magnesium germanium nitride (MgGeN2) [P3m1] by RPBE => calculated energy band gap 0.18 eV [observed: MgGeN2 (Pna21): band gap = 4.28 eV (film, optical transmittance)]
ordered GaP0.5As0.5(11-20) surface [P3m1], 7.8 Å thick film by PBE0@PBE => calculated energy band gap 2.86 eV [observed: bulk GaP0.5As0.5 (alloy, F-43m): band gap = 2.0 eV (300 K)]
WO3 [P4/nmm] by GGA-PBE => calculated energy band gap 0.58 eV [observed: WO3 (P21/c): band gap = 2.8 eV (approximate)]
BaHfN2 [R3m], (11-20) surface, 7.3 Å film by GGA-PBE => calculated energy band gap 0.55 eV [observed: bulk BaHfN2 (P4/nmm): band gap = 2.17 eV (polycrystal, optical absorption edge)]